Na2(NO2)(NO3) (space group P1); r2SCAN meta-GGA; atomic volume 13 Å³ per atom
Cs2 Na1 Sb1 Se4 (space group I-42m); r2SCAN+rVV10; atomic volume 34 Å³ per atom
YC (space group C2/m); r2SCAN meta-GGA; atomic volume 16 Å³ per atom
Cu1 Rb2 S4 V1 (space group Fddd); r2SCAN+rVV10; atomic volume 26 Å³ per atom [lab value: volume 26.55 Å³/atom (293 K, diffraction)]